First-principles data

Formula  Space group  Method  Result  measured
Fe₂MnAl  I4/mmm  r2SCAN  Js 0.00 T; absolute spin polarisation at the Fermi level 0.00 %  Fe2MnAl (Fm-3m): saturation moment per atom 0.33 μB (spontaneous magnetisation)
Cu₄SnTe₄  P2/m  r2SCAN+rVV10  volume 24.5 Å^3/atom  -